Computed values

## trigonal In2AlAs2Sb in P3m1
PET-OMAD-S (machine-learned potential) results
average volume per atom: 28 Å³ per atom

## tetragonal HfZrNb2O8 in P-4m2, +3% biaxial strain parallel to (001)
SevenNet-0 (machine-learned potential) results
average volume per atom: 12 Å³ per atom

## orthorhombic Cd3SSe2 in Immm
DFT-r2SCAN results
average volume per atom: 22 Å³ per atom

## monoclinic TaNb4N5 in Cm, +3% biaxial strain parallel to (001)
DFT-PBEsol results
average volume per atom: 11 Å³ per atom

## Ruddlesden-Popper Sr2SnO4 in I4/mmm, -1% biaxial strain parallel to (100)
rigid-ion Morse (force field) results
average volume per atom: 15 Å³ per atom

## monoclinic SnSi3O8 in C2
DFT-PBE results
average volume per atom: 16 Å³ per atom

## half-Heusler GdNiBi
MACE-MPA-0 (machine-learned potential) results
average volume per atom: 23 Å³ per atom

## beta-CuI in P63mc
GFN1-xTB (tight binding) results
average volume per atom: 30 Å³ per atom
experiment: volume 28.51 Å³/atom (diffraction)

## orthorhombic Y3In4AlN8 in C222
DFT-PBEsol results
average volume per atom: 13 Å³ per atom

## rhombohedral Ga2Al2N3As in R3m
DFT-PBE results
average volume per atom: 13 Å³ per atom

## tetragonal LiNbO3 in P4mm
MACE-MPA-0 (machine-learned potential) results
average volume per atom: 13 Å³ per atom
experiment: LiNbO3 (R3c): volume 10.63 Å³/atom (293 K, diffraction)

## cubic RbNbF3 in Pm-3m
MACE-MPA-0 (machine-learned potential) results
average volume per atom: 18 Å³ per atom

## hcp Ag
PET-OMat-S (machine-learned potential) results
average volume per atom: 18 Å³ per atom
experiment: volume 17.81 Å³/atom (diffraction)

## DyTaO4 in P2/c, +2% biaxial strain in the (010) plane
DFT-PBEsol results
average volume per atom: 12 Å³ per atom
experiment: unstrained DyTaO4 (P2/c): volume 12.36 Å³/atom (diffraction)

## ZnHgSeTe in R3m
PET-MAD-S 1.6 (machine-learned potential) results
average volume per atom: 29 Å³ per atom

## cubic MgCNi3 in Pm-3m, under uniaxial strain of +0.8% in the [001] direction
MACE-MPA-0 (machine-learned potential) results
average volume per atom: 11 Å³ per atom